{"formula": "MgCdInBi", "sg": "Pmmm", "xc": "r2SCAN+SOC", "formation energy [eV per atom]": -0.01}
{"formula": "MgPb3S3Se", "sg": "R3m", "xc": "mBJ", "mean electron effective mass [electron masses]": 0.34}
{"formula": "C4TiV3", "sg": "Cmmm, #65", "xc": "HSE", "density of states within about 0.2 eV of the Fermi level [states/eV per atom]": 0.403}
{"formula": "AuIn2Zn", "sg": "P63/mmc, #194", "xc": "PET-OMAD-S (machine-learned potential)", "elastic constant C11 [GPa]": 78.89, "elastic constant C12 [GPa]": 90.28, "elastic constant C13 [GPa]": 41.24, "elastic constant C33 [GPa]": 55.72, "elastic constant C44 [GPa]": -4.95}
{"formula": "NaClF", "sg": "I4/mmm", "xc": "r²SCAN", "volume [Å³ per atom]": 17.1}
{"formula": "C2Hf6O", "sg": "P-31m, #162", "xc": "MACE-MPA-0 (machine-learned potential)", "bulk modulus [GPa]": 169}
{"formula": "AlN", "sg": "P42/mnm", "case": "-1% biaxial strain in the (110) plane", "xc": "GGA-PBEsol", "remark": "without LO-TO splitting", "highest zone-center phonon frequency [cm⁻¹]": 822, "measured": "AlN (F-43m): highest zone-centre phonon = 646 cm⁻¹ (film, infrared spectroscopic ellipsometry)"}
{"formula": "Ge3RhSr", "sg": "I4mm, #107", "xc": "r2SCAN+SOC", "formation energy [eV per atom]": -0.60}
{"formula": "N3SO2F", "sg": "Cc", "case": "at 1 GPa", "xc": "rVV10", "volume [Å³ per atom]": 13.2}
{"formula": "Cl6Rb3Y", "sg": "R-3, #148", "case": "on the lattice of Rb3YBr6", "xc": "GGA-PBEsol", "remark": "without LO-TO splitting", "highest zone-center phonon frequency [cm⁻¹]": 239}
{"formula": "Sc5Co4Ni", "sg": "P4/mmm", "case": "+0.8% uniaxial strain along [100]", "xc": "r²SCAN", "net magnetic moment [μB per atom]": 0.12}
{"formula": "CdLi2Se4Si", "sg": "I-4, #82", "case": "-0.8% uniaxial strain along [100]", "xc": "PET-OMat-S (machine-learned potential)", "volume [Å³ per atom]": 24.9}
{"formula": "Al3NbNi2", "sg": "P4/mmm, #123", "xc": "MS2", "volume [Å³ per atom]": 13.3}
{"formula": "K4S5Se", "sg": "Cm, #8", "xc": "r²SCAN", "mean distance from the K site to its first shell of neighbours [Å]": 3.512}
{"formula": "BeCd2MgSSe3", "sg": "Pm, #6", "xc": "GGA-PBEsol", "volume [Å³ per atom]": 23.7}
{"formula": "Ga2HfMgO6", "sg": "R3, #146", "case": "+1.2% uniaxial strain along [11-20]", "xc": "r2SCAN+D3(BJ)-ATM", "mean electronic relative permittivity": 3.945, "long-wavelength refractive index (mean over directions)": 1.986}